HfO2 in Pca21 (+1.2% biaxial strain in the (001) plane) was studied in PBEsol, where its volume equals 11.1 Å3/atom. Experimentally, unstrained HfO2 (P21/c) has a volume of 11.53 Å³/atom (diffraction).
Within PBEsol, a sheet of HfSTe (-1.2% biaxial strain in its plane) is found to have a density of electronic states g(E) within roughly 0.2 eV on either side of the Fermi level of 0.287 states/eV per atom, an energy relative to the unstrained structure of 2.426 meV/atom and a mean in-plane 2D stress (positive = tensile) of -0.680 N/m.
Within HSE06@PBE, β-quartz silica (+2% isotropic strain within the (0001) plane) is found to have a theoretical energy gap of 7.30 eV. Experiment gives unstrained SiO2 (phase not stated) a band gap of 9.0 eV (indirect).
tungsten mononitride in P6<sub>3</sub>mc, #186 (strained +4.5% in shear between [0001] and [1-100]) was studied in SCAN, where its density of electronic states g(E) within roughly 0.2 eV on either side of the Fermi level equals 0.640 states/eV per atom, its mean Fermi velocity ⟨v<sub>F</sub>⟩ equals 4.047 10⁵ m/s, its energy relative to the unstrained structure equals 4.439 meV/atom and its shear stress equals 2.730 GPa.
Within PET-MAD-S 1.6 (machine-learned potential), Cu<sub>3</sub>LiSi<sub>2</sub> in P-3m1, #164 is found to have an elastic stiffness coefficient c<sub>11</sub> of 88.48 GPa, an elastic stiffness coefficient c<sub>12</sub> of 124.7 GPa, an elastic stiffness coefficient c<sub>13</sub> of 58.40 GPa, an elastic stiffness coefficient c<sub>33</sub> of 179.9 GPa and an elastic stiffness coefficient c<sub>44</sub> of 42.02 GPa.
Within GW (G0W0 from PBEsol), 4H-silicon carbide ((0001) in-plane biaxial strain of +3%, no out-of-plane cell relaxation) is found to have a theoretical direct band gap of 4.129 eV. When unstrained SiC (cubic, F-43m) is measured, the smallest direct gap is 6.0 eV (300 K).
CoGe<sub>2</sub>PdPt<sub>2</sub>Si<sub>2</sub> in Pm, #6 was studied in MACE-MPA-0 (machine-learned potential), where its volume equals 15.0 Å3/atom.
Within SevenNet-l3i5 (machine-learned potential), Ru3Pd2Ge2Si3 in Cmmm (remark: doubtful: it relaxed to a cell whose proportions differ from the given one's by over 8%) is found to have a volume of 14.3 Å3/atom.